DFT results

In the lab, undoped MgGeO3 (Pbca) shows an optical gap of 5.68 eV (polycrystal, 295 K, diffuse reflectance).
Task: estimate the mTASK result for Mn at the Mg position in ilmenite-type MgGeO3 (1 in every 8 substituted).
Answer: computed max. energy gap near EF 3.918 eV and computed energy of the lowest unoccupied state relative to the highest occupied state 3.918 eV

Q: What does B3LYP give for F at the O position (site 1 of 7) in triclinic PbFe2P4O14 (space group #2) (1 in every 28 substituted) (remark: not the ground state; doubtful: the cell isn't fully relaxed)?
A: The computed max. energy gap near EF is 1.435 eV, the computed energy of the lowest unoccupied state relative to the highest occupied state is 1.158 eV, the net magnetic moment of the simulation cell (spin only) is 19 Bohr magnetons and the maximum spin magnetic moment on a single atom is 4.187 Bohr magnetons.

Task: estimate the r²SCAN+D3(BJ) result for a neutral Te-on-S antisite in Hf3S2Se2Te2 (space group C2) (27-atom cell).
Answer: computed max. energy gap near EF 0.370 eV and computed energy of the lowest unoccupied state relative to the highest occupied state 0.370 eV

Q: What does HSE06+D3(BJ) give for Cd at the vanadium position in monoclinic TiVCl6 (space group #12) (1 in every 4 substituted)?
A: The computed max. energy gap near EF is 1.347 eV, the computed energy of the lowest unoccupied state relative to the highest occupied state is 1.347 eV, the net magnetic moment of the simulation cell (spin only) is 3 Bohr magnetons and the maximum spin magnetic moment on a single atom is 2.304 Bohr magnetons.

Q: What does HSE06+D3(BJ) give for La at the Zr position (next to 6 S) in trigonal Hf3Zr2S6Se4 (space group #156) (1 in every 6 substituted)?
A: The computed max. energy gap near EF is 1.012 eV and the computed energy of the lowest unoccupied state relative to the highest occupied state is 0.000 eV.

Task: estimate the HSE result for Cd at the Sb position in a sheet of ScSbSe3 (1 in every 4 substituted).
Answer: computed max. energy gap near EF 1.500 eV and computed energy of the lowest unoccupied state relative to the highest occupied state 0.000 eV

Q: What does HSE give for monoclinic Ge6S3SeTe2 (space group #6)?
A: The computed max. energy gap near EF is 0.832 eV and the computed energy of the lowest unoccupied state relative to the highest occupied state is 0.832 eV.

Q: What does HSE give for cubic HfAuAl (space group #216)?
A: The computed max. energy gap near EF is 0.930 eV and the computed energy of the lowest unoccupied state relative to the highest occupied state is 0.930 eV.

Task: estimate the GW (G₀W₀@r²SCAN) result for monoclinic Sr2Zr3O8 (space group #12).
Answer: computed max. energy gap near EF 5.935 eV and computed energy of the lowest unoccupied state relative to the highest occupied state 5.935 eV

Q: What does r²SCAN give for Ga at the B position (site 2 of 3) in monoclinic AlB5N6 (space group #5) (1 in every 20 substituted)?
A: The computed max. energy gap near EF is 4.075 eV and the computed energy of the lowest unoccupied state relative to the highest occupied state is 4.075 eV.

Task: estimate the HSE result for monoclinic BeCdHgTe3 (space group #8).
Answer: computed max. energy gap near EF 1.469 eV and computed energy of the lowest unoccupied state relative to the highest occupied state 1.469 eV

Q: What does r²SCAN-L give for monoclinic ScInF4 (space group #15)?
A: The computed max. energy gap near EF is 2.807 eV and the computed energy of the lowest unoccupied state relative to the highest occupied state is 2.807 eV.